Benchmark for Mn5SiB2 (I4/mcm)

### Band gap
| source | value | notes |
|---|---|---|
| r2SCAN+rVV10 | 0.00 eV | calculated |
| DFT (r2SCAN) | 0.00 eV | calculated |
| SCAN+rVV10 | 0.00 eV | calculated |
| LAK | 0.00 eV | calculated |
| PBEsol+DMFT | 0.00 eV | calculated |
| DFT-PBEsol | 0.00 eV | calculated |
| WC | 0.00 eV | calculated |
| vdW-DF | 0.00 eV | calculated |
| DFT-PBE | 0.00 eV | calculated |
| lab | 0 eV | metallic, no gap |

### Lattice constant c
| source | value | notes |
|---|---|---|
| DFT (r2SCAN) | 10.41 Å | calculated |
| DFT-PBEsol | 10.13 Å | calculated |
| DFT-PBE | 10.28 Å | calculated |
| lab | 10.44 Å | powder |

### Lattice constant a
| source | value | notes |
|---|---|---|
| DFT (r2SCAN) | 5.584 Å | calculated |
| DFT-PBEsol | 5.499 Å | calculated |
| DFT-PBE | 5.558 Å | calculated |
| lab | 5.61 Å | Cr5B3 type |

### Net moment
| source | value | notes |
|---|---|---|
| LAK | 1.261 μB/atom | calculated |
| DFT-PBE | 0.955 μB/atom | calculated |
| WC | 0.959 μB/atom | calculated |
| vdW-DF | 1.022 μB/atom | calculated |
| DFT (r2SCAN) | 1.21 μB/atom | calculated |
| SCAN+rVV10 | 1.154 μB/atom | calculated |
| DFT-PBEsol | 0.812 μB/atom | calculated |
| r2SCAN+rVV10 | 1.202 μB/atom | calculated |
| lab | 0.7664 μB | saturation moment per atom, polycrystal, 5 K, SQUID magnetometry |